Computed values

## In2TeSe [R3m]
PET-OMAD-S+D3(BJ) (machine-learned potential) results
mean atomic volume: 29.9 A^3/atom

## hexagonal WC, neutral tungsten monovacancy (VW), 36-atom supercell at +0.5% equibiaxial strain parallel to (0001), W-rich growth conditions
PET-MAD-S 1.6 (machine-learned potential) results
defect formation energy: 4.86 eV

## rock-salt AgCl, sulfur substitutional on chlorine (SCl), 1 out of 16
GGA-PBE results
substitution energy: 1.19 eV

## In6N5P [P3m1], neutral N vacancy (site 3 of 5), 36-atom cell, from the pure elements
LDA results
remark: doubtful: it includes the strain energy of another functional's geometry
defect formation energy: 1.69 eV

## Ga2Al2Sb3As [R3m], (11-20) surface, 4.3 Å film
r2SCAN+D4 results
remark: doubtful: it includes the strain energy of another functional's geometry
E_surf: 0.56 J/m2

## tetragonal lead tin selenide (Pb2SnSe3) [I4/mmm], (100) surface, 4.3-Å-thick slab
optB86b-vdW results
electron affinity χ: 3.59 eV

## monoclinic Ti-Ta-Al compound Ti3TaAl8 [Cm], neutral aluminum monovacancy (VAl) (site 1 of 5), pure-element reservoirs, 24-atom supercell
GGA-PBEsol results
defect formation energy: 1.91 eV

## orthorhombic ordered MoSe0.5Te1.5 [Pmm2]
LDA+SOC results
remark: doubtful
direction-averaged hole mass m_h (harmonic mean): 0.841 mₑ

## θ-TaN [P-6m2]
MACE-MPA-0 (machine-learned potential) results
mean atomic volume: 10.9 A^3/atom
measured: volume = 10.78 Å³/atom (diffraction)

## trigonal ordered ZnS0.5Te0.5 [P3m1], neutral hydrogen in an interstitial position (H_i), 36-atom simulation cell
vdW-DF-cx results
calculated largest eigenvalue gap in the neighborhood of the Fermi level: 0.979 eV
calculated HOMO-LUMO gap: 0.000 eV
measured: undoped ZnS0.5Te0.5 (alloy): band gap = 2.36 eV

## SnSiGe2 [Fmm2], (010) surface, 4.9 Å film, hydrogen-capped
GGA-PBEsol results
calculated E_g (direct): 1.756 eV

## monoclinic In2GaSe2S [Cm], 2D slab, 1 ML
PBE+D3 results
remark: doubtful
ionization potential: 5.94 eV